## CaCuO3 in Pm-3m, No. 221
r²SCAN results
average volume per atom: 11 Å³ per atom

## Ti4GaAlN2 in P-6m2
r²SCAN results
average volume per atom: 13 Å³ per atom

## Na2MgSnS4 in I-4
r²SCAN results
average volume per atom: 26 Å³ per atom

## K2In2Al3F13 in Cmmm, No. 65
r2SCAN+rVV10 results
average volume per atom: 14 Å³ per atom

## LiPt2Hg in P4/mmm
GGA-PBEsol results
average volume per atom: 15 Å³ per atom

## CrPSe3 in C2/m, No. 12
r²SCAN results
average volume per atom: 24 Å³ per atom

## KNO2 in P2_1/c, No. 14
r²SCAN results
average volume per atom: 18 Å³ per atom
measured: KNO2 (Cm): volume 18.41 Å³/atom (diffraction)

## CsCu4Se3 in P4/mmm, No. 123
r2SCAN+rVV10 results
average volume per atom: 21 Å³ per atom

## MoMn2P12 in C2/c
r²SCAN results
average volume per atom: 14 Å³ per atom

## BiI3 in P-31m, No. 162
r2SCAN+rVV10 results
average volume per atom: 43 Å³ per atom
measured: BiI3 (R-3): volume 42.23 Å³/atom (diffraction)

## La3WO6(BO3) in P6_3, No. 173
r²SCAN results
average volume per atom: 14 Å³ per atom
measured: volume 13.25 Å³/atom (diffraction)

## Li2MgSiS4 in Pnma
r²SCAN results
average volume per atom: 23 Å³ per atom

## LaIrAsO in P4/nmm
r²SCAN results
average volume per atom: 18 Å³ per atom

## LaTcSi in P4/nmm
r²SCAN results
average volume per atom: 22 Å³ per atom

## KNaGa2H8 in R-3m, No. 166
r2SCAN+rVV10 results
average volume per atom: 13 Å³ per atom

## ScGa3Al2 in P-3m1, No. 164
r²SCAN results
average volume per atom: 17 Å³ per atom

## RbAu(IO3)4 in C2
r²SCAN results
average volume per atom: 17 Å³ per atom
measured: volume 16.34 Å³/atom (293 K, diffraction)

## Ta3WH4 in P2/m, No. 10
r²SCAN results
average volume per atom: 10 Å³ per atom

## NaMg3N in P6_3/mmc, No. 194
r2SCAN+rVV10 results
average volume per atom: 20 Å³ per atom

## ScRuSb in R-3m, No. 166
r²SCAN results
average volume per atom: 21 Å³ per atom

## Mg2P in Fm-3m, No. 225
GGA-PBEsol results
average volume per atom: 20 Å³ per atom

## SrPd2Al2 in I4/mmm
r²SCAN results
average volume per atom: 21 Å³ per atom

## La2BeO4 in P2_1/c, No. 14
r²SCAN results
average volume per atom: 13 Å³ per atom

## TlCu4Te4 in C2/m, No. 12
r2SCAN+rVV10 results
average volume per atom: 26 Å³ per atom